Computed values

We ran GFN1-xTB (tight binding) on ordered Ga0.5Al0.5Sb0.25As0.75 in P-4m2 and found that its volume is 23.9 Å³/atom.

Experimentally, unstrained PbTiO3 (P4mm) has a volume of 12.63 Å³/atom (diffraction). When PbTiO3 in R3m (-2% uniaxial strain along [0001]) is calculated with MACE-MPA-0 (machine-learned potential), the volume is 12.8 Å³/atom.

When NaLi2CuTiSe4 in P-42m is calculated with PET-MAD-S 1.6 (machine-learned potential), the volume is 24.7 Å³/atom.

We ran PET-OMAD-S (machine-learned potential) on Cs5NaSe3 in P-62m and found that its volume is 43.8 Å³/atom.

When BaNb2V2O11 in R-3m is calculated with PBE+U, the volume is 16.4 Å³/atom.

When ClPRb4 in P-6m2 (at 0.5 GPa) is calculated with PW91, the volume is 36.0 Å³/atom.

When Ni5Pt in C2/m is calculated with DFT-PBE, the volume is 11.8 Å³/atom.

When ordered Ga0.5Al0.5As0.5Sb0.5 in P3m1 (+1% biaxial strain in the (0001) plane) is calculated with PBE+D3(BJ), the volume is 26.1 Å³/atom.

When C3NTi4 in Pm-3m is calculated with DFT-PBEsol, the volume is 9.7 Å³/atom.

We ran TPSS on FeSi-type ruthenium monosilicide in P213 and found that its volume is 13.0 Å³/atom.

We ran DFT-PBE on Br6KRbSe in I-4m2 and found that its volume is 34.7 Å³/atom.

When ordered Ta0.2Nb0.8N in Cm is calculated with DFT-r2SCAN, the volume is 10.9 Å³/atom.

When AlGaInScSe6 in R3 is calculated with WC, the volume is 23.0 Å³/atom.

When AlAsGaN in Pmm2 is calculated with DFT (LDA), the volume is 15.7 Å³/atom.

When Ga3Hf3Ta2 in P63/mcm is calculated with DFT (LDA), the volume is 17.5 Å³/atom.

As measured, unstrained CsCl (Fm-3m) has a volume of 43.24 Å³/atom (diffraction). When rock-salt cesium chloride (+2% uniaxial strain along [110]) is calculated with PET-OMAD-S (machine-learned potential), the volume is 41.1 Å³/atom.

Experimentally, PtSe2 (P-3m1) at ambient pressure has a volume of 20.18 Å³/atom (diffraction). When CdI2-type platinum diselenide (at 2 GPa) is calculated with DFT (LDA), the volume is 18.8 Å³/atom.

When PtRuS4 in Cmmm is calculated with DFT-PBEsol, the volume is 17.5 Å³/atom.

When VTiCN in R3m (+2% uniaxial strain along [1-100]) is calculated with DFT-PBEsol, the volume is 9.2 Å³/atom.

Experiment gives LaTaO4 (Cmc21) a volume of 13.61 Å³/atom (diffraction). We ran DFT-r2SCAN on lanthanum tantalate in P21/c and found that its volume is 14.1 Å³/atom.

We ran DFT-PBE on LaScAl2O6 in Imm2 and found that its volume is 10.5 Å³/atom.

We ran SevenNet-0 (machine-learned potential) on Mg2NbO6Sc in P4/mmm and found that its volume is 12.8 Å³/atom.

When ordered SnS1.5Se0.5 in P3m1 is calculated with PBE+D3(BJ), the volume is 23.2 Å³/atom.

When Co7Mo3Nb2W in R3m is calculated with MACE-MPA-0 (machine-learned potential), the volume is 13.1 Å³/atom.